Computed values

- Ga₅AlAs₂Sb₄ (P3m1), at the lattice parameters of Ga₅AlP₂Sb₄: PBEsol (remark: without LO-TO splitting) top zone-centre optical mode 340 1/cm
- SrAg₂SiTe₄ (I222): optB88-vdW (remark: without LO-TO splitting) top zone-centre optical mode 332 1/cm
- magnesium sulfide (MgS) (R3m): r2SCAN+D4 (remark: without LO-TO splitting) top zone-centre optical mode 382 1/cm [experiment: MgS (Fm-3m): highest zone-centre phonon = 240 cm⁻¹ (infrared spectroscopy)]
- fluorite-type PtAl2 (Fm-3m), -1.2% uniaxial strain along [001]: PET-OMAD-S (machine-learned potential) (remark: without LO-TO splitting) top zone-centre optical mode 306 1/cm
- Ta₃ZrW₂ (P4/mmm): PET-OMat-S (machine-learned potential) (remark: without LO-TO splitting) top zone-centre optical mode 176 1/cm
- YNi2SiP (I4mm): MACE-MPA-0 (machine-learned potential) (remark: without LO-TO splitting) top zone-centre optical mode 372 1/cm
- ordered Hg₀.₂Zn₀.₈S₀.₂Se₀.₈ (R3m): r2SCAN (remark: without LO-TO splitting) top zone-centre optical mode 317 1/cm
- zinc selenide (ZnSe) (Fm3̄m), +1% equibiaxial strain in (001): HSE03 (remark: without LO-TO splitting) top zone-centre optical mode 71 1/cm [experiment: unstrained ZnSe (zincblende, F-43m): highest zone-centre phonon = 207 cm⁻¹ (Raman scattering)]
- Pd₄Ni (Immm): PBEsol (remark: without LO-TO splitting) top zone-centre optical mode 224 1/cm
- germanium diphosphide (GeP₂) (Pa3̄): LDA (remark: without LO-TO splitting) top zone-centre optical mode 479 1/cm
- Ca4N2ClI (R-3m), -2.4% biaxial strain in the (11-20) plane: SevenNet-l3i5 (machine-learned potential) (remark: without LO-TO splitting) top zone-centre optical mode 421 1/cm
- cotunnite hafnium oxide: r2SCAN (remark: without LO-TO splitting) top zone-centre optical mode 706 1/cm [experiment: HfO2 (monoclinic, P21/c): highest zone-centre phonon = 774 cm⁻¹ (highest Raman-active mode, Raman spectroscopy)]
- LuCuO₂ (R3̄m), -1% equibiaxial strain in (101̄0): HSE06 (remark: without LO-TO splitting) top zone-centre optical mode 701 1/cm
- ordered Cs₀.₅K₀.₅LaO₂ (P6̄m2): PET-OMat-S+D3(BJ) (machine-learned potential) (remark: without LO-TO splitting) top zone-centre optical mode 430 1/cm
- Ta6NiPt3 (Amm2), +1.5% biaxial strain in the (100) plane: EAM (force field) (remark: without LO-TO splitting) top zone-centre optical mode 175 1/cm
- MgNbVO2F8 (Cm): PET-OMat-S+D3(BJ) (machine-learned potential) (remark: without LO-TO splitting) top zone-centre optical mode 1072 1/cm
- SrLiBi (P-6m2): HSE06 (remark: without LO-TO splitting) top zone-centre optical mode 364 1/cm
- BaAu₂SiSe₂Te₂ (C2): PBEsol (remark: without LO-TO splitting) top zone-centre optical mode 386 1/cm
- HgP₂ (C2/m): r2SCAN (remark: without LO-TO splitting) top zone-centre optical mode 517 1/cm
- CNH₆F (R3m), +1.5% equibiaxial strain in (0001): rVV10 (remark: without LO-TO splitting) top zone-centre optical mode 3049 1/cm
- Cs₃K₂AuSb₂ (R3̄m), +2.4% equibiaxial strain in (0001): r2SCAN+D3(BJ) (remark: without LO-TO splitting) top zone-centre optical mode 166 1/cm
- Zr3HfCN3 (Amm2): PET-MAD-S 1.6 (machine-learned potential) (remark: without LO-TO splitting) top zone-centre optical mode 582 1/cm
- SnFe₃Ge₂ (P6/mmm): HSE06 (remark: without LO-TO splitting) top zone-centre optical mode 296 1/cm
- Co₂NiCdN (P4/mmm), at the lattice parameters of Co₂NiZnN: r2SCAN (remark: without LO-TO splitting) top zone-centre optical mode 655 1/cm